VO4 (C2/c)
functional: evGW@r²SCAN
calculated direct band gap: 3.620 eV

Ca2AuN (R-3m, no. 166), cell parameters taken from Ba2AuN
functional: CAM-B3LYP
calculated direct band gap: 3.952 eV

CdInAlTe4 (I-4, no. 82)
functional: HISS+SOC
calculated direct band gap: 2.013 eV
reciprocal of the direction-averaged inverse hole effective mass: 0.268 m₀
G_Hill: 16.10 GPa
VRH-averaged elastic modulus E: 40.60 GPa
C11: 42.04 GPa
C12: 17.00 GPa

anhydrite (CaSO4) (Cmcm, no. 63)
functional: LC-ωPBE
calculated direct band gap: 14.39 eV

Cd3Zn4S6Se (R3m, no. 160)
functional: HSE06
calculated direct band gap: 2.245 eV

SrLi2SiTe4 (I-42m, no. 121), +2.4% (001) biaxial strain, out-of-plane dimension fixed
functional: PBEsol+D3(BJ)
calculated direct band gap: 0.384 eV

NaAuF4 (I4/mcm)
functional: LDA
calculated direct band gap: 1.711 eV

ordered InP0.8As0.2 (I-4, no. 82)
functional: DD-RSH-CAM
calculated direct band gap: 1.108 eV

Mg7S2Se3Te2 (R3m, no. 160)
functional: HSE12s
calculated direct band gap: 2.264 eV
reciprocal of the direction-averaged inverse hole effective mass: 0.497 m₀

K6Ag2IBr3 (C2)
functional: HISS
calculated direct band gap: 2.370 eV
G_Hill: 6.07 GPa
VRH-averaged elastic modulus E: 15.37 GPa
ν (Hill average): 0.265
longitudinal acoustic velocity (polycrystalline average): 2.613 km/s
polycrystalline transverse sound velocity: 1.477 km/s

Ba2SrW2O9 (R-3m), +3.38% shear strain between [1-100] and [0001]
functional: rSCAN
calculated direct band gap: 3.143 eV

GaB2N3 (P3m1, no. 156)
functional: HSE06
calculated direct band gap: 5.050 eV

Ga2B2As2PSb (P2, no. 3)
functional: HSE06
calculated direct band gap: 0.501 eV
reciprocal of the direction-averaged inverse hole effective mass: 0.209 m₀

cotunnite HfO2, (001)-plane biaxial strain: +1.2%
functional: evGW0@r²SCAN
calculated direct band gap: 5.005 eV
experiment: unstrained HfO2 (monoclinic, P21/c): smallest direct gap 5.61 eV (powder, 300 K, diffuse reflectance)

Zn3Mg3Se5Te (P3m1, no. 156)
functional: evGW@r²SCAN
calculated direct band gap: 2.487 eV

kesterite Cu2ZnGeS4 (I-4), -3% biaxial strain in the (110) plane
functional: GLLB-SC
calculated direct band gap: 2.040 eV
experiment: unstrained Cu2ZnGeS4 (I-4): band gap 2.11 eV (10 K, optical transmission)